Simulation summary

1. Ag4CuNiSn2 (Pm): BLYP (remark: doubtful: it relaxed to a cell whose proportions differ from the given one's by over 8%) mean atomic volume 19.4 Å³ per atom
2. reidite (ZrSiO4), -0.75% equibiaxial strain in (110): rigid-ion Morse (force field) energy relative to the unstrained structure 1.755 meV atom⁻¹, mean biaxial stress (tension positive) -3.809 GPa
3. ScIr2In (Fm-3m): PET-OMat-S (machine-learned potential) E_f -0.62 eV atom⁻¹
4. YGaAl2N4 (C2/m): DFT-PBEsol mean atomic volume 10.2 Å³ per atom
5. ordered Ga0.6Al0.4P0.8As0.2 (R3m), +0.5% equibiaxial strain in (0001): PET-OMat-S+D3(BJ) (machine-learned potential) mean atomic volume 20.9 Å³ per atom
6. La8Sb3As2S3 (C2/m), -0.5% [001] uniaxial strain: DFT-HSE06 N(E) within ~0.4 eV of EF 0.300 states/eV per atom, energy relative to the unstrained structure 0.206 meV atom⁻¹, uniaxial stress (tension positive) -0.430 GPa
7. TlInSn2Bi2 (P1): DFT-PBEsol ΔE relative to the Pm configuration -1.748 meV atom⁻¹
8. Rb2ZnHgF6 (Fm-3m): DFT-HSE06 mean atomic volume 16.5 Å³ per atom
9. Ba4Rh2Au2CN (I4/mmm): DFT-r2SCAN E_f -0.57 eV atom⁻¹
10. AgInTeS (I2_12_12_1), +1% [100] uniaxial strain: HSE06@PBE computed VBM–CBM gap 1.06 eV
11. In4Ga2P5As (P3m1): evGW@r²SCAN computed VBM–CBM gap 1.05 eV
12. Nb5W4Co (P4/mmm), +3% biaxial strain in the (100) plane, other dimensions held: DFT-r2SCAN (remark: not the ground state; doubtful) mean NN distance 2.815 angstrom, d_min(W–first shell) 2.811 angstrom, first-shell W bond distance (max.) 3.353 angstrom
13. CsSrCO3F (P-6m2), -2% equibiaxial strain in (11-20): TASK computed VBM–CBM gap 6.95 eV
14. Ag2HgGeSe4 (Pmn2_1), -1% equibiaxial strain in (001): DFT-r2SCAN mean atomic volume 26.3 Å³ per atom
15. NpNi2 (R-3m), +1.5% [0001] uniaxial strain: DFT-HSE06 computed VBM–CBM gap 0.00 eV
16. Cu2GeSe3 (Cc), -0.5% [100] uniaxial strain: DFT-PBEsol lattice parameter a 6.724 angstrom, lattice parameter b 11.79 angstrom, cell length c 6.804 angstrom, mass per unit volume 5.691 g/cm3, mean NN distance 2.375 angstrom, d_min(Se–first shell) 2.370 angstrom; vs measured: Cu2GeSe3 (Cc): a = 6.77, b = 11.862, c = 6.771 Å (single crystal, 293 K, single-crystal X-ray diffraction, on the paper's own axes); unstrained Cu2GeSe3 (monoclinic): density 5.622 g/cm³ (calculated from lattice parameters, X-ray)